When TaAu6Sb (space group P4/mmm) (on the lattice of TaPd6Sb) is calculated with r2SCAN meta-GGA, the electronic DOS in a window of about ±0.2 eV centered on the Fermi energy is 0.585 states/eV per atom, the G<sub>VRH</sub> is 32.03 GPa, the VRH Young's modulus is 92.94 GPa, the elastic stiffness constant C<sub>11</sub> is 354.8 GPa, the elastic stiffness constant C<sub>12</sub> is 308.2 GPa and the elastic stiffness constant C<sub>13</sub> is 294.7 GPa.
When Rh2AgGe (space group Fm-3m) is calculated with vdW-DF3-opt2, the atomic volume is 15 A^3/atom.
We ran r2SCAN meta-GGA on orthorhombic bismuth indate (space group Pna2<sub>1</sub>, No. 33) (-0.8% uniaxial strain along [010]) and found that its largest O–ligand distance in the first coordination shell is 2.528 Å and its avg. transverse strain ε<sub>T</sub> is 0.261 %.
When cubic Cr<sub>3</sub>Co (space group Pm-3n, No. 223) (-0.8% uniaxial strain along [001]) is calculated with DFT (PBEsol), the density is 8.231 g cm⁻³, the mean nearest-neighbour distance is 2.274 Å, the shortest Co–X distance (X in the first shell) is 2.464 Å, the largest Co–ligand distance in the first coordination shell is 2.482 Å and the avg. transverse strain ε<sub>T</sub> is 0.192 %.
We ran optB86b-vdW on rhombohedral Cu<sub>3</sub>Se<sub>2</sub> (space group R32, No. 155) and found that its atomic volume is 17 A^3/atom. When Cu3Se2 (P-421m) is measured, the volume is 17.54 Å³/atom (diffraction).
We ran DFT (PBEsol) on orthorhombic cesium lead iodide (space group Cmcm, No. 63) (+1.6% biaxial strain in the (001) plane) and found that its atomic volume is 45 A^3/atom. When unstrained CsPbI3 (Pnma) is measured, the volume is 47.46 Å³/atom (295 K, diffraction).
We ran DFT (PBEsol) on SnZnAg2STe3 (space group Cm, monoclinic) (+2% biaxial strain in the (001) plane, other dimensions held) and found that its reflectance at 589 nm is 28.60 %, its n at 589 nm is 3.092, its extinction coefficient k at 589 nm is 0.759, its n at 193 nm is 1.446 and its extinction coefficient k at 193 nm is 2.054.
When orthorhombic TaV<sub>2</sub> (space group Cmmm, No. 65) is calculated with SOGGA, the electronic DOS in a window of about ±0.2 eV centered on the Fermi energy is 1.590 states/eV per atom.
We ran LMBJ on NaCd2InS4 (space group I-42m) and found that its hole effective mass (harmonic mean over directions) is 0.822 m_e.
When tetragonal Li<sub>5</sub>HCl<sub>4</sub> (space group I4/mmm, No. 139) (+2% uniaxial strain along [110], other dimensions held) is calculated with HSE06 hybrid DFT, the mean nearest-neighbour distance is 2.305 Å, the shortest H–X distance (X in the first shell) is 2.052 Å and the largest H–ligand distance in the first coordination shell is 2.052 Å.
We ran HSE06 hybrid DFT on monoclinic In<sub>6</sub>N<sub>2</sub>P<sub>3</sub>Sb (space group Pm, No. 6) (+0.5% biaxial strain in the (010) plane) and found that its electronic DOS in a window of about ±0.4 eV centered on the Fermi energy is 0.067 states/eV per atom.
We ran HSE06 hybrid DFT on monoclinic manganese(II) oxide (space group Cm, No. 8) (at 4 GPa) and found that its largest on-site spin moment is 4.429 μB. When MnO (Fm-3m) at ambient pressure is measured, the ordered moment is 4.79 μB (for Mn).
When tetragonal La<sub>2</sub>Ni<sub>2</sub>SnSiAs<sub>2</sub> (space group P4mm, No. 99) (+0.5% biaxial strain in the (001) plane) is calculated with DFT (PBEsol), the computed energy gap is 0.0 eV.
When cubic BaCaTaNbO<sub>6</sub> (space group F-43m, No. 216) (+3% uniaxial strain along [001], other dimensions held) is calculated with r2SCAN meta-GGA, the electronic DOS in a window of about ±0.2 eV centered on the Fermi energy is 0.275 states/eV per atom, the strain energy E<sub>s</sub> is 12.30 meV/atom and the uniaxial stress (tension positive) is 9.348 GPa.
When Sc8Ge4TeSe3 (space group R-3m) (on the lattice of Sc8Si4TeSe3) is calculated with r2SCAN meta-GGA (remark: doubtful: differences from other cells or methods may come from unequal k-meshes, smearings or other settings), the G<sub>VRH</sub> is 49.54 GPa, the VRH Young's modulus is 123.3 GPa, the elastic stiffness constant C<sub>11</sub> is 140.3 GPa, the elastic stiffness constant C<sub>12</sub> is 46.97 GPa, the elastic stiffness constant C<sub>13</sub> is 52.99 GPa and the elastic stiffness constant C<sub>33</sub> is 137.4 GPa.
We ran MS0 on orthorhombic ReW<sub>3</sub>S<sub>4</sub>Se<sub>4</sub> (space group Imm2, No. 44) and found that its computed energy gap is 0.0 eV.
We ran r2SCAN meta-GGA on rhombohedral GaInS<sub>2</sub> (space group R-3m, No. 166) and found that its G<sub>VRH</sub> is 21.90 GPa, its VRH Young's modulus is 58.49 GPa, its elastic stiffness constant C<sub>11</sub> is 99.15 GPa, its elastic stiffness constant C<sub>12</sub> is 45.70 GPa, its elastic stiffness constant C<sub>13</sub> is 36.15 GPa and its elastic stiffness constant C<sub>33</sub> is 99.70 GPa.
We ran DFT-LDA on tetragonal SrLiSeF (space group P4/nmm, No. 129) and found that its elastic stiffness constant C<sub>33</sub> is 72.06 GPa, its elastic stiffness constant C<sub>44</sub> is 42.09 GPa, its ν<sub>VRH</sub> is 0.237, its longitudinal sound speed in the polycrystalline material is 4.779 km/s, its transverse acoustic velocity v<sub>T</sub> in polycrystalline form is 2.805 km/s and its θ<sub>D</sub> from the mean sound velocity is 353.7 K.
When trigonal VZrPtS<sub>6</sub> (space group P3m1, No. 156) (on the lattice of HfZrPtS6) is calculated with DFT-LDA, the net magnetic moment μ is 0.1 μ_B/atom.
We ran r2SCAN meta-GGA on triclinic Al2SSeTe (space group P1, #1) and found that its unit cell dimension a is 3.922 Å, its b lattice parameter is 5.820 Å, its unit-cell parameter c is 6.706 Å, its density is 3.630 g cm⁻³ and its mean nearest-neighbour distance is 2.365 Å.
When tetragonal TiTa<sub>2</sub>Cu (space group P4mm, No. 99) is calculated with PET-OMat-S (machine-learned potential), the G<sub>VRH</sub> is 38.77 GPa, the VRH Young's modulus is 106.9 GPa, the elastic stiffness constant C<sub>11</sub> is 177.8 GPa, the elastic stiffness constant C<sub>12</sub> is 160.6 GPa, the elastic stiffness constant C<sub>13</sub> is 114.2 GPa and the elastic stiffness constant C<sub>33</sub> is 191.3 GPa.
When tetragonal TaPd<sub>8</sub> (space group I4/mmm, No. 139) is calculated with DFT (PBEsol) (remark: without LO-TO splitting), the maximum zone-center phonon frequency (no LO-TO splitting) is 219 cm^-1.
We ran GFN1-xTB (tight binding) on monoclinic AlB<sub>3</sub>NP<sub>3</sub> (space group Pm, No. 6) and found that its electronic DOS in a window of about ±0.2 eV centered on the Fermi energy is 0.042 states/eV per atom.
We ran DSH on orthorhombic C<sub>14</sub>H<sub>8</sub>ClNO<sub>2</sub> (space group P2<sub>1</sub>2<sub>1</sub>2<sub>1</sub>, No. 19) (at 1.5 GPa) and found that its computed energy gap is 3.8 eV.
When monoclinic ordered Hf0.5Ti0.5CoB3 (space group #12) is calculated with OFR2 (remark: doubtful: it includes the strain energy of another functional's geometry), the formation energy is -0.7 eV atom⁻¹.
We ran OFR2 on orthorhombic Mn<sub>2</sub>C (space group Pnnm, No. 58) (spins parallel) and found that its electronic DOS in a window of about ±0.4 eV centered on the Fermi energy is 0.875 states/eV per atom, its DOS spin polarization near E<sub>F</sub> is 31.41 % and its largest on-site spin moment is 2.012 μB.
When 2H-cuprous chromite is calculated with M11, the largest on-site spin moment is 2.918 μB. In experiments on CuCrO2 (R-3m), the ordered moment is 2.8 μB (single crystal, for Cr, 5 K, neutron diffraction).
When Mo2TiSe6 (space group P-31m) is calculated with SCAN+rVV10, the formation energy is -0.7 eV atom⁻¹.
We ran rev-vdW-DF2 on trigonal H<sub>2</sub>Mg<sub>2</sub>O<sub>3</sub> (space group P-3m1, No. 164) and found that its elastic stiffness constant C<sub>33</sub> is 86.70 GPa, its elastic stiffness constant C<sub>44</sub> is 15.69 GPa and its ν<sub>VRH</sub> is 0.250.
When In6Al2O (space group Fm-3m) is calculated with MACE-MPA-0 (machine-learned potential) (remark: without LO-TO splitting), the maximum zone-center phonon frequency (no LO-TO splitting) is 173 cm^-1.
We ran PET-MAD-S 1.6 (machine-learned potential) on monoclinic La<sub>2</sub>SSe<sub>2</sub> (space group C2/m, No. 12) and found that its bulk elastic modulus is 36 GPa.
We ran SevenNet-l3i5 (machine-learned potential) on monoclinic Al<sub>2</sub>Ga<sub>2</sub>STe<sub>5</sub> (space group Cm, No. 8) and found that its G<sub>VRH</sub> is 13.65 GPa, its VRH Young's modulus is 34.09 GPa, its ν<sub>VRH</sub> is 0.249, its longitudinal sound speed in the polycrystalline material is 2.991 km/s, its transverse acoustic velocity v<sub>T</sub> in polycrystalline form is 1.729 km/s and its θ<sub>D</sub> from the mean sound velocity is 181.1 K.